DFT results

With NEVPT2, we obtain for magnesium chromate [Cmcm, No. 63] a Ni²⁺ ³T_2 absorption band energy of 1.061 eV, a Ni²⁺ ³A_2 → ³T_1(F) transition energy of 1.81 eV and a ligand-field excitation energy to the ³T_1(P) state of nickel(II) of 3.42 eV. With r2SCAN+rVV10, we obtain for L10 PtZn(001) a WF of 4.21 eV. Calculations on CoNbV(102) [Amm2, No. 38] with r2SCAN yield a surface energy σ of 2.82 J/m^2. Calculations on Ba3NiO4 [R-3, No. 148] with r2SCANh yield a computed lowest direct bandgap of 2.97 eV, a density ρ of 6.02 g/cc and a decomposition energy ΔEd (compound minus competing phases) of 21 meV per atom. With r2SCAN, we obtain for H2LiNSr2 [Pnma, No. 62] a magnetic moment of 0.00 Bohr magnetons per atom. Calculations on AsOYZn [P4/nmm, No. 129] with DD-RSH-CAM with spin-orbit coupling yield a computed electronic band gap of 1.78 eV. Measurements on it find a band gap of 1.9 eV (optical). Calculations on brownmillerite dicalcium aluminate with evGW0 from r2SCAN yield a minimum direct band gap (evGW0) of 6.70 eV. With r2SCAN+rVV10, we obtain for rock-salt lanthanum phosphide a bulk modulus B0 of 78 GPa. When LaP (Fm-3m) is measured, the bulk modulus is 67 GPa. Calculations on the (100) surface of La3Sn [Pm-3m] with r2SCAN yield a surface energy σ of 0.79 J/m^2. Calculations on La3O6V(221) [Cmc21, No. 36] with r2SCAN+U yield a surface energy σ of 0.81 J/m^2. With HSE06, we obtain for Lu17Al6MoO36 [P1] a computed electronic band gap of 3.65 eV. With r2SCAN, we obtain for neutral V_Sb in La2Rh4Sb3Sn [P4mm, No. 99] (Sb-rich) an E_form of 1.89 eV.